DFT results

r2SCAN gives AuAlSe₂ [R3̄m, no. 166] (with the lattice vectors of AuAlS₂) (remark: without LO-TO splitting) a top zone-centre optical mode of 448 cm-1.
PET-MAD-S 1.6 (machine-learned potential) predicts that Li2CdSnTe3Se [Cm] (remark: without LO-TO splitting) has a top zone-centre optical mode of 351 cm-1.
HISS gives AlB2-type CrB2 [P6/mmm] (+1.5% shear strain between [1-100] and [11-20]) (remark: without LO-TO splitting) a top zone-centre optical mode of 959 cm-1.
PBEsol gives YGa₄AlAs₆ [P3m1, no. 156] (remark: without LO-TO splitting) a top zone-centre optical mode of 354 cm-1.
r2SCAN gives Ir₂CdAl [P4/mmm, no. 123] (with the lattice vectors of Ir₂ZnAl) (remark: without LO-TO splitting) a top zone-centre optical mode of 412 cm-1.
PET-OMat-S (machine-learned potential) gives Sr₂Cu₂GeSi [P4mm, no. 99] (remark: without LO-TO splitting) a top zone-centre optical mode of 255 cm-1.
HSE06 predicts that rhombohedral Sb [R-3m] (+3% biaxial strain in the (10-10) plane) (remark: without LO-TO splitting) has a top zone-centre optical mode of 169 cm-1. Experiment gives unstrained Sb (A7 (Sb-I), R-3m) a highest zone-centre phonon of 149.8 cm⁻¹ (300 K, Raman spectroscopy).
PBEsol predicts that ZnIn2Se4 [P-42m] (-1% biaxial strain in the (001) plane) (remark: without LO-TO splitting) has a top zone-centre optical mode of 215 cm-1.
r2SCAN predicts that Al₃P₂As [Pmm2, no. 25] (remark: without LO-TO splitting) has a top zone-centre optical mode of 456 cm-1.
r2SCAN predicts that Sc₃In₃Al₂N₈ [P2/m, no. 10] (-3% [010] uniaxial strain) (remark: without LO-TO splitting) has a top zone-centre optical mode of 698 cm-1.
PET-MAD-S 1.6 (machine-learned potential) predicts that NaIrS₂ [R3m, no. 160] (remark: without LO-TO splitting) has a top zone-centre optical mode of 329 cm-1.
SevenNet-0 (machine-learned potential) predicts that CsCdBi [P4/nmm, no. 129] ([100]–[001] shear strain: +5.4%) (remark: without LO-TO splitting) has a top zone-centre optical mode of 100 cm-1.
PET-MAD-S 1.6 (machine-learned potential) predicts that WRh₂Al [P4/mmm, no. 123] (remark: without LO-TO splitting) has a top zone-centre optical mode of 337 cm-1.
PBEsol gives Na₂CaCd₂Te₄ [C2/m, no. 12] (remark: without LO-TO splitting) a top zone-centre optical mode of 200 cm-1.
PBEsol gives orthorhombic CsPbBr₃ (+1.6% axial strain along [001] at fixed cross-section) (remark: without LO-TO splitting) a top zone-centre optical mode of 144 cm-1.
PBEsol gives Ge₂Si [I4/mcm, no. 140] (remark: without LO-TO splitting) a top zone-centre optical mode of 270 cm-1.
HSE06 gives MoAl₄ [I4/m, no. 87] (remark: without LO-TO splitting) a top zone-centre optical mode of 388 cm-1.
PET-OMAD-S (machine-learned potential) gives LaTiSi [P4/nmm] (remark: without LO-TO splitting) a top zone-centre optical mode of 298 cm-1.
r2SCAN gives In₂Ga₄PSb₅ [P3m1, no. 156] (with the lattice vectors of In₂Ga₄PAs₅) (remark: without LO-TO splitting) a top zone-centre optical mode of 416 cm-1.
r2SCAN predicts that HfNbNiSi3 [Amm2] (remark: without LO-TO splitting) has a top zone-centre optical mode of 395 cm-1.
HISS predicts that Ti₂Te [P6₃/mmc, no. 194] (remark: without LO-TO splitting) has a top zone-centre optical mode of 347 cm-1.
LDA predicts that MoGeO₂ [C2/m, no. 12] (remark: without LO-TO splitting) has a top zone-centre optical mode of 622 cm-1.
r2SCAN gives GeC [P6̄m2, no. 187] ((0001) biaxial strain, ε_∥ = -3%, ε_⊥ = 0) (remark: without LO-TO splitting) a top zone-centre optical mode of 951 cm-1.
vdW-DF-cx gives As₂SSe₂ [R3̄m, no. 166] ((0001) in-plane biaxial strain of +3%) (remark: without LO-TO splitting) a top zone-centre optical mode of 243 cm-1.
PBEsol predicts that NaGaSTe [Cc, no. 9] (with the lattice vectors of AgGaSTe) (remark: without LO-TO splitting) has a top zone-centre optical mode of 352 cm-1.
PBEsol gives PbSn [Pmma] (remark: without LO-TO splitting) a top zone-centre optical mode of 167 cm-1.
HSE06 predicts that V₂WSi₆ [C222, no. 21] (remark: without LO-TO splitting) has a top zone-centre optical mode of 471 cm-1.
r2SCAN predicts that B₄N₂AsP [Pm, no. 6] (under an applied pressure of 1.5 GPa) (remark: without LO-TO splitting) has a top zone-centre optical mode of 1010 cm-1.
r²SCAN+D4 gives LiAgF₂ [P6₃/mmc, no. 194] (remark: without LO-TO splitting) a top zone-centre optical mode of 580 cm-1.
PBEsol gives Zn₃SnS₂Se₂ [Cmmm, no. 65] (remark: without LO-TO splitting) a top zone-centre optical mode of 242 cm-1.
PET-MAD-S 1.6 (machine-learned potential) predicts that Y4Au3Cd [P4/mmm] (on the lattice of Y4Au3Zn) (remark: without LO-TO splitting) has a top zone-centre optical mode of 178 cm-1.
r2SCAN predicts that Cs₂Li₃At₅ [C2/m, no. 12] (remark: without LO-TO splitting) has a top zone-centre optical mode of 287 cm-1.